Simulation summary

formula & symmetry & system & theory & atomic volume [Å³ per atom] & expt. \\
\hline
InGaNAs & P3m1 & - & DFT (PBEsol) & 18.6 & - \\
Pb3C2Ge & P3m1 & - & PET-OMAD-S (machine-learned potential) & 22.2 & - \\
perovskite rubidium manganese trifluoride & - & +0.8% biaxial strain in the (001) plane & DFT (PBE) & 16.0 & - \\
wurtzite lithium chloride & - & - & MACE-MPA-0+D3(BJ) (machine-learned potential) & 20.2 & LiCl (Fm-3m): volume = 17.00 Å³/atom (diffraction) \\